PBEsol predicts that TiTaSi4 in Amm2 has a lattice constant a of 3.573 Å, a lattice constant b of 3.528 Å, a lattice constant c of 13.58 Å, a density of 6.619 g/cm³ and a mean distance to the nearest neighbour of 2.503 Å.
PBEsol predicts that rhombohedral NiO in R-3m (+1% biaxial strain in the (0001) plane) has a net magnetic moment of 0.00 μB per atom.
WC predicts that AlB2-type HoB2 (+2% biaxial strain in the (0001) plane) has a net magnetic moment of 1.27 μB per atom. As measured, unstrained HoB2 (P6/mmm) has a saturation moment per atom of 3.003 μB (single crystal, 2 K, SQUID magnetization at 5 T along the easy axis).
WC gives orthorhombic InS in Pnnm a calculated band gap of 1.42 eV. Experimentally, it has a band gap of 1.9 eV (single crystal, 300 K, optical measurements).
PBEsol gives trigonal GaInAsSb in P3m1 a volume of 28.3 Å³ per atom.
PBEsol gives monoclinic Al6Cu4CoRu in P2/m (at 3 GPa) a density of states within about 0.4 eV of the Fermi level of 0.427 states/eV per atom.
EAM (force field) gives trigonal Co8AlMo2Ti in P3m1 an elastic constant C44 of 40.00 GPa.
PBE+U predicts that monoclinic MnCaSi3O8 in Pc has a lattice constant a of 8.243 Å, a lattice constant b of 5.103 Å, a lattice constant c of 11.97 Å and a β of the conventional cell of 132.7 °.
B3LYP predicts that trigonal CeSrO3 in P3m1 has a calculated smallest direct gap of 3.769 eV.
WC predicts that hexagonal BiCd3PAs2 in P-6m2 has a calculated band gap of 0.00 eV.
r²SCAN gives W3Re in Pm-3n a formation energy of 0.02 eV per atom.
LDA predicts that tetragonal LiInO in P4/mmm has a volume of 12.7 Å³ per atom.